Computed values

Compound & Space group & System & Functional & Volume [Å³ per atom] & measured \\
\hline
zinc telluride & #216 & - & PET-OMat-S (machine-learned potential) & 29.5 & volume 28.22 Å³/atom (diffraction) \\
SnHgSeTe & #25 & -1% strain applied along the [001] axis & MACE-MPA-0 (machine-learned potential) & 30.7 & - \\
Bi$_3$TeSe$_2$ & #164 & +1.5% equibiaxial strain in (0001) & PBE+D3(BJ) & 30.8 & - \\
Bi$_2$Se & #164 & +1.2% equibiaxial strain in (10$\bar{1}$0) & SevenNet-l3i5 (machine-learned potential) & 32.8 & - \\
TaNbW2S8 & Pmm2 & +4.5% biaxial strain in the (010) plane & LDA & 19.1 & - \\
tantalum digermanide & #139 & +3% strain applied along the [100] axis & r2SCAN & 16.4 & unstrained TaGe2 (P6222): volume 15.79 Å³/atom (diffraction) \\
In$_2$S$_2$Te & #139 & - & PET-MAD-S 1.6 (machine-learned potential) & 24.2 & - \\
SrHfMo2P6 & Pma2 & +0.5% biaxial strain in the (001) plane & PBEsol & 17.4 & - \\
In2GaAlSe6 & P-6m2 & - & MACE-MPA-0 (machine-learned potential) & 25.2 & - \\
CrWN$_2$ & #187 & -1.5% equibiaxial strain in (0001) & PBEsol & 8.9 & - \\
ZrSeTe & P3m1 & - & PBE+D3(BJ) & 26.5 & - \\
ordered InP$_{0.5}$As$_{0.5}$ & #8 & - & PET-OMat-S+D3(BJ) (machine-learned potential) & 27.0 & - \\